Computed values

Within a hybrid's calculation of manganese's light (HSE06 ΔSCF on r²SCAN+U's structure, scaled to measurement), AgMgCl3 (R-3) is found to have a Mn²⁺ photoluminescence (PL) energy of 1.953 eV.
The (302) surface of BaGd2O4 (Pnma) was studied in r2SCAN, where its E_surf equals 1.04 J/m².
ordered In0.5Al0.5N (P1) (no spin) was studied in r2SCAN, where its theoretical density equals 5.51 g/cm3 and its atomization energy per atom equals 4.69 eV atom⁻¹.
Zn2PN3 (Cmc21) was studied in G0W0 from r²SCAN (with r²SCAN's spin-orbit coupling added), where its calculated E_g^dir (G0W0+SOC) equals 5.28 eV and its calculated energy of the minimum direct gap above E_g in G₀W₀ with SO coupling equals 0.81 eV.
N on O's site in forsterite (Mg2SiO4) (Pnma) was studied in the study of a defect (r²SCAN, against HSE06's band edges), where its E_form (mid-gap Fermi level, growth conditions favoring the defect) equals 2.08 eV.
Cu3CdNi4V16O48 (C2) was studied in HSE06, where its volume per atom equals 13.4 Å³/atom.
Within r²SCAN+U, Ni15RhSi8O32 (P-1) is found to have a heat of formation of -2.00 eV atom⁻¹.
TlVO3 (Pbcm) was studied in HSE06, where its calculated min. direct gap equals 4.08 eV and its calculated E_g (with SOC) equals 3.99 eV.
The (20-23) face of ScCrC2 (P63/mmc) was studied in r2SCAN, where its E_surf equals 2.17 J/m².
C15 ZrCo2 (Fd-3m) was studied in the RPA on formation and cohesion (on r²SCAN's orbitals), where its E_coh (RPA) equals 5.01 eV atom⁻¹.
Li5Nb6O18 (P1) was studied in r2SCAN (remark: the magnetic order is undecided), where its magnetization M equals 0.03 μ_B/atom.
Within r²SCAN+rVV10, the (1 1 0) face of Au2GeTe2S (Cmc21) is found to have an E_surf of 0.31 J/m².